Task: estimate the SOGGA result for monoclinic Zr<sub>2</sub>PdSi<sub>2</sub> in C2/m, No. 12.
Answer: density of states within about 0.2 eV of the Fermi energy 0.440 states/eV per atom

Q: What does r2SCAN+rVV10 give for monoclinic SeTe in C2/m, No. 12 ((001) in-plane biaxial strain of -1%)?
A: The density of states within about 0.2 eV of the Fermi energy is 0.260 states/eV per atom and the avg. Fermi velocity v<sub>F</sub> is 8.152 10⁵ m/s.

Task: estimate the DFT-r2SCAN result for cubic TaAu<sub>3</sub> in Pm-3m, No. 221.
Answer: mean atomic volume 17.7 Å³/atom

Task: estimate the HSE06+D3(BJ) result for triclinic C<sub>4</sub>H<sub>10</sub>Br<sub>2</sub>CuN<sub>10</sub> in P-1, No. 2 (8 GPa).
Answer: theoretical bandgap energy 2.91 eV

Task: estimate the DFT-PBEsol result for rhombohedral Ta<sub>3</sub>Ru<sub>4</sub>Zn in R-3m, No. 166 (same cell size and shape as V<sub>3</sub>Ru<sub>4</sub>Zn).
Answer: density of states within about 0.2 eV of the Fermi energy 0.294 states/eV per atom, G<sub>H</sub> 163.9 GPa, aggregate Young's modulus Y (VRH) 438.8 GPa, c<sub>11</sub> 684.7 GPa, c<sub>12</sub> 336.7 GPa and c<sub>13</sub> 330.5 GPa

Task: estimate the DFT-r2SCAN result for Heusler MnIr<sub>2</sub>Ga.
Answer: enthalpy of formation -0.52 eV atom⁻¹

Task: estimate the DFT-r2SCAN result for YZnIn2 in P4/nmm.
Answer: enthalpy of formation -0.40 eV atom⁻¹

Q: What does DFT-HSE06 give for cubic Rb<sub>2</sub>ZnHgF<sub>6</sub> in Fm-3m, No. 225?
A: The theoretical E<sub>g</sub>^dir is 3.707 eV.

Q: What does DFT-PBEsol give for MnIrNiAl in Pmmm (remark: without LO-TO splitting)?
A: The highest Γ-point phonon frequency is 362 cm⁻¹.

Q: What does r2SCAN+D3(BJ) give for TaNb2S3Se3 in P3m1?
A: The enthalpy of formation is -1.09 eV atom⁻¹.

Task: estimate the HISS result for rhombohedral PbS in R3m, No. 160.
Answer: theoretical bandgap energy 2.22 eV
Measurements on PbS (rock salt) find a band gap of 0.4 eV (end member of PbS-SrS alloy series).

Q: What does WC give for hexagonal V<sub>2</sub>GaC in P6<sub>3</sub>/mmc, No. 194 ((0001) in-plane biaxial strain of +2%)?
A: The density of states within about 0.2 eV of the Fermi energy is 0.566 states/eV per atom.

Task: estimate the BEEF-vdW result for rhombohedral Ti<sub>2</sub>CuAl<sub>2</sub> in R3m, No. 160 (ε_[0001] = +2%, uniaxial).
Answer: density of states within about 0.2 eV of the Fermi energy 0.877 states/eV per atom

Q: What does DFT-HSE06 give for FePd2PtNi4 in Pmmm?
A: The enthalpy of formation is -0.27 eV atom⁻¹.

Task: estimate the DFT-r2SCAN result for monoclinic Ni<sub>3</sub>Au<sub>8</sub> in C2/m, No. 12.
Answer: enthalpy of formation 0.09 eV atom⁻¹

Q: What does MACE-MPA-0 (machine-learned potential) give for triclinic Lu<sub>3</sub>CuO<sub>6</sub> in P-1, No. 2 (ε_[010] = +1.5%, uniaxial)?
A: The strain energy per atom is 2.303 meV/atom and the uniaxial stress σ (positive in tension) is 3.996 GPa.

Task: estimate the BEEF-vdW result for cubic Be<sub>4</sub>FeGe in F-43m, No. 216.
Answer: enthalpy of formation -0.05 eV atom⁻¹

Q: What does DFT-PBEsol give for orthorhombic HgBe<sub>3</sub>S<sub>3</sub>Se in Pmm2, No. 25?
A: The mean atomic volume is 17.3 Å³/atom.

Q: What does rev-vdW-DF2 give for trigonal Hf<sub>2</sub>ZrNbS<sub>8</sub> in P3m1, No. 156 (uniaxial ε_[1-100] = +1.6%, ε<sub>⊥</sub> = 0)?
A: The density of states within about 0.4 eV of the Fermi energy is 0.242 states/eV per atom, the strain energy per atom is 2.292 meV/atom and the uniaxial stress σ (positive in tension) is 2.215 GPa.

Q: What does DFT-HSE06 give for cubic HfZrPtCo in F-43m, No. 216?
A: The enthalpy of formation is -0.78 eV atom⁻¹.

Q: What does PBEsol+DMFT give for MgFePd6 in Cmcm?
A: The maximum long-time d-shell magnetic moment in the paramagnetic phase is 2.938 μ_B and the maximum short-time (τ = 0) d-shell moment is 3.043 μ_B.

Task: estimate the rVV10 result for tetragonal Ti<sub>6</sub>RuCu in I4/mmm, No. 139 (remark: doubtful: the average over energy may be far from the value at the Fermi level itself, and can even change the other way).
Answer: density of states within about 0.2 eV of the Fermi energy 1.012 states/eV per atom

Task: estimate the DFT-PBEsol result for Mn4CoIr3 in I4/mmm.
Answer: K<sub>0</sub> 239 GPa

Q: What does DFT-PBEsol give for LaNaK2F6 in P4/mcc, no. 124?
A: The enthalpy of formation is -3.20 eV atom⁻¹.

Task: estimate the rVV10 result for monoclinic Nb<sub>2</sub>Re<sub>2</sub>S<sub>7</sub>Te in Pm, No. 6 (remark: without LO-TO splitting).
Answer: highest Γ-point phonon frequency 417 cm⁻¹

Q: What does DFT-HSE06 give for monoclinic Ca<sub>2</sub>Al<sub>3</sub>GaTe<sub>8</sub> in C2, No. 5?
A: The theoretical E<sub>g</sub>^dir is 2.907 eV.

Task: estimate the DFT-HSE06 result for trigonal In<sub>4</sub>NPAs<sub>2</sub> in P3m1, No. 156 (1 GPa).
Answer: theoretical bandgap energy 0.00 eV

Task: estimate the mBJ result for orthorhombic GaO in Imm2, No. 44.
Answer: theoretical bandgap energy 3.16 eV

Q: What does optB86b-vdW give for orthorhombic CaPdSi<sub>3</sub> in Cmmm, No. 65 (same cell size and shape as CaNiSi<sub>3</sub>)?
A: The density of states within about 0.2 eV of the Fermi energy is 0.330 states/eV per atom.

Task: estimate the DFT-PBEsol result for rhombohedral LaRhH<sub>6</sub> in R-3m, No. 166.
Answer: enthalpy of formation -0.52 eV atom⁻¹

Task: estimate the DFT-PBEsol result for tetragonal Np in P4/nmm, No. 129 ((001) in-plane biaxial strain of +1.2%).
Answer: mean atomic volume 17.9 Å³/atom
When unstrained Np (Pnma) is measured, the volume is 19.22 Å³/atom (diffraction).

Task: estimate the DFT-r2SCAN result for monoclinic FrK<sub>2</sub>AgAu<sub>2</sub>P<sub>2</sub> in C2/m, No. 12.
Answer: hole eff. mass (directional harmonic avg.) 0.371 m0 and optical transition energy (median) 3.731 eV